Calculations on SrCO3 [Pnma] with GGA-PBE yield a calculated direct band gap of 4.643 eV.

Calculations on a freestanding sheet of GaInSe2 [P3m1] (2 monolayers) with r2SCAN+D3(BJ) yield a calculated direct band gap of 1.503 eV.

With GGA-PBEsol, we obtain for a (110) slab of chalcopyrite MgSiP2 (8.1 Å thick film) a calculated direct band gap of 1.077 eV. Experiment gives bulk MgSiP2 (chalcopyrite, I-42d) a band gap of 2.03 eV.

Calculations on ZnMgO2 [P3m1] with GGA-PBE yield a calculated direct band gap of 1.810 eV. When ZnMgO2 (alloy, P63mc) is measured, the band gap is 4.5 eV (film).

With HSE06@PBE, we obtain for a (110) slab of CsCl-type KCl (10.8 Å thick film) a calculated direct band gap of 5.450 eV. When bulk KCl (Fm-3m) is measured, the band gap is 8.5 eV.

With HSE06@PBE, we obtain for a sheet of Sn2GeSSe5 [Cm] (2 layers) a calculated direct band gap of 1.077 eV.

With r²SCAN, we obtain for a (11-20) slab of N-phase NbNaO3 (11.0 Å thick film) a calculated direct band gap of 3.058 eV. When bulk NbNaO3 (Pbcm) is measured, the smallest direct gap is 4.45 eV (295 K, spectroscopic ellipsometry).

Calculations on PbHgSe2 [R3m] with r2SCAN+D3(BJ) yield a calculated direct band gap of 0.875 eV.

With GGA-PBEsol, we obtain for a (11-20) slab of In5PAsSb3 [R3m] (4.5 Å thick film) a calculated direct band gap of 1.475 eV.

With GGA-PBE, we obtain for rock-salt CaO a calculated direct band gap of 4.025 eV. Measurements on it find a smallest direct gap of 6.88 eV (NaCl structure, 2 K, at X).

Calculations on a (110) slab of chalcopyrite TlCuSe2 (6.2 Å thick film) with HSEsol yield a calculated direct band gap of 0.888 eV.

Calculations on a freestanding sheet of tetradymite-type Bi2Te2Se (1 layer thick) with PBE+D3(BJ) yield a calculated direct band gap of 1.239 eV. Measurements on Bi2Te2Se (R-3m) find a band gap of 0.3 eV (n-type).

With LDA, we obtain for a freestanding sheet of PtSn2S3Se3 [Cm] (2 monolayers) a calculated direct band gap of 1.002 eV.

With PBE0@PBE, we obtain for Bi2O2Se [I4/mmm] a calculated direct band gap of 2.871 eV.

Calculations on the (11-20) surface of CdZnO2 [R3m] (6.9 Å film) with PBE+D3(BJ) yield a calculated direct band gap of 0.932 eV.

With LDA, we obtain for a freestanding sheet of SnSb2Te4 [R-3m] (1 layer thick) a calculated direct band gap of 0.782 eV.

Calculations on a freestanding sheet of Sn2S3Se [Pm] (3 monolayers) with HSE yield a calculated direct band gap of 1.652 eV.

With HSE06@PBE, we obtain for a (001) slab of rock-salt BaSe (9.8 Å thick film) a calculated direct band gap of 2.773 eV. Experiment gives bulk BaSe (NaCl structure, Fm-3m) a smallest direct gap of 3.66 eV (2 K, at X).

Calculations on a (010) slab of Ga3PAs2 [Imm2] (12.0 Å thick film) with HSE06@PBE yield a calculated direct band gap of 1.794 eV.

With HSE06@PBE, we obtain for a (001) slab of β-PtI2 [P2_1/c] (13.4 Å thick film) a calculated direct band gap of 1.362 eV.

Calculations on a (010) slab of Ga3InP4 [Cm] (9.8 Å thick film) with PBE+D3(BJ) yield a calculated direct band gap of 1.359 eV.

Calculations on the (010) surface of LaCu2InO4 [C2/m] (9.1 Å film) with HSE yield a calculated direct band gap of 2.501 eV.

With r2SCAN+D3(BJ), we obtain for Zr2HfSe6 [R-3] a calculated direct band gap of 1.372 eV.

With HSE, we obtain for a freestanding sheet of GeSb2STe3 [R3m] (1 layer thick) a calculated direct band gap of 0.677 eV.